Calculated properties

M'-YTaO4; DFT (r2SCAN) (remark: doubtful: it includes the strain energy of another functional's geometry); formation energy: -3.6 eV/atom [lab value: formation enthalpy = -2067 kJ/mol, or -3.571 eV/atom (M' monoclinic, powder, 298 K, oxide melt solution calorimetry with literature oxide enthalpies)]
TiSi3C4 (space group P3m1), at 3 GPa; DFT (PBEsol); change in volume: -1.393 %
Mo3ReS4Te4 (space group Pm); optB86b-vdW; density of states within about 0.4 eV of the Fermi level: 0.346 states/eV per atom
ordered Sn0.125Si0.875 (space group P-43m), +1.5% [110] uniaxial strain, lateral dimensions fixed; GFN1-xTB (tight binding); energy relative to the unstrained cell: 2.219 meV/atom; uniaxial stress, positive in tension: 2.050 GPa
BaMoSb2 (space group I4/mmm); MACE-MPA-0 (machine-learned potential); volume: 29 Å³/atom
ordered Sn0.25Si0.75O2 (space group C2); DFT-LDA; lowest optical phonon at the zone centre (negative if imaginary): 85.87 cm⁻¹
SnSi5C6 (space group Cm), under biaxial strain of +1.2% in the (001) plane; DFT (PBEsol); longest distance from Si to its first shell of neighbours: 1.976 Å; strain normal to the (001) plane: -0.830 %
CaH2GeO4 (space group I-42d), at 9 GPa; DFT (r2SCAN); calculated band gap: 5.3 eV
CsBiF6 (space group R-3); PET-MAD-S 1.6 (machine-learned potential); volume: 19 Å³/atom [lab value: volume = 18.78 Å³/atom (diffraction)]
SnGeSi6 (space group P-42m); GFN1-xTB (tight binding) (remark: without LO-TO splitting); highest zone-center phonon: 445 cm-1
ordered Sc0.75In0.25N (space group C2/m); DFT (PBEsol); elastic Debye temperature: 722.5 K
ordered In0.5Ga0.5As (space group Cm), ε_[010] = +1.6%, uniaxial; DFT (PBEsol); longest distance from As to its first shell of neighbours: 2.650 Å; mean transverse strain: -0.462 %